Calculated properties

AlIrW6 in Pm-3 | PBEsol | volume 15.3 Å³/atom
In4AuAgCa6 in I4/mmm | HSE06 (remark: without LO-TO splitting) | highest phonon wavenumber at q = 0 (without LO–TO splitting) 193 cm-1
NiTiP in P63/mmc | r2SCAN | ab-plane electron-phonon resistivity at 300 K 64.87 μΩ cm | c-axis ρe-ph at 300 K 52.82 μΩ cm | electron-phonon coupling parameter 0.683 | electron mean free path at 300 K 2.481 nm
Y2NiZn in Fm-3m | PBEsol | volume 20.1 Å³/atom
HfNbRuZn in I4/mmm, +3.38% shear strain between [001] and [110] | HSE06 | D(E) averaged from about 0.2 eV below to about 0.2 eV above EF 0.460 states/eV per atom | elastic strain energy 3.894 meV/atom | shear stress σs 2.258 GPa
BN in P-6m2, +1.5% uniaxial strain along [0001] | GFN1-xTB (tight binding) (remark: without LO-TO splitting) | highest phonon wavenumber at q = 0 (without LO–TO splitting) 1255 cm-1; vs experimental value: unstrained BN (hexagonal, AA' stacking, P63/mmc): highest zone-centre phonon 1366 cm⁻¹ (Raman spectroscopy)
AlGaMgSe2STe in P1 | N12 | CBM effective mass 0.24 mₑ
TaAlPb2O6 in Fm-3m | SevenNet-l3i5 (machine-learned potential) | G_Hill 83.34 GPa | VRH-averaged elastic modulus E 216.1 GPa | elastic stiffness coefficient c11 263.6 GPa | elastic stiffness coefficient c12 133.9 GPa | elastic stiffness coefficient c44 98.60 GPa | νH 0.297
V2Ir3 in I4/mmm | PBEsol | volume 13.9 Å³/atom
Si in Ia-3 | B1WC | volume 17.9 Å³/atom; vs experimental value: volume 18.26 Å³/atom (diffraction)
VNbO5 in Ama2, +1.2% biaxial strain in the (001) plane | PBEsol | volume 20.3 Å³/atom
Al2InBAs4 in R3m | HSE06 (remark: doubtful: it includes the strain energy of another functional's geometry) | E_form -0.20 eV/atom
cubic BAs in F-43m, +2% uniaxial strain along [001], other dimensions held | DSH | computed min. direct gap 4.038 eV; vs experimental value: unstrained BAs (zinc blende, F-43m): smallest direct gap 4.12 eV (300 K, spectroscopic ellipsometry)
MnBa2O3 in Immm | HSEsol | D(E) averaged from about 0.2 eV below to about 0.2 eV above EF 0.096 states/eV per atom | spin polarisation near the Fermi level 50.56 % | largest single-site spin moment (m_max) 3.082 μB
VZrHf2N4 in P4mm | PET-OMat-S (machine-learned potential) (remark: not the ground state) | E_form -1.59 eV/atom
Ca2Rb2AsSb in P4mm | HSE06 | volume 38.3 Å³/atom
ZnHg4Se2Te3 in R3m, -3% biaxial strain in the (11-20) plane | GAM (remark: without LO-TO splitting) | highest phonon wavenumber at q = 0 (without LO–TO splitting) 168 cm-1
TaLuN2O in Ima2 | MACE-MPA-0 (machine-learned potential) (remark: doubtful) | frequency of the lowest Γ-point optical mode (negative values denote imaginary frequencies) -33.33 cm-1
orthorhombic MgSiN2, +2.4% uniaxial strain along [100] | HSE06+BSE | refractive index n at 589 nm with electron-hole interaction 2.149
Zr3Mg in Pm-3m | HISS+SOC | volume 22.6 Å³/atom
Pd3Zn2Sr in P6/mmm | r²SCAN+SOC (remark: doubtful: the cell and its end members may not have kept one structure) | energy of mixing ΔE_mix (reference states: SrZn5 and SrPd5, both in space group P6/mmm) -352.7 meV/atom
PtAlF6 in C2/m | LDA (remark: doubtful: it includes the strain energy of another functional's geometry) | E_form -2.40 eV/atom
AuPS2 in Pm, -1% biaxial strain in the (100) plane | rev-vdW-DF2 | frequency of the lowest Γ-point optical mode (negative values denote imaginary frequencies) 93.25 cm-1
Ti2W2S7Se in P3m1 | GFN1-xTB (tight binding) (remark: doubtful: it relaxed to a cell whose proportions differ from the given one's by over 8%) | frequency of the lowest Γ-point optical mode (negative values denote imaginary frequencies) 10.61 cm-1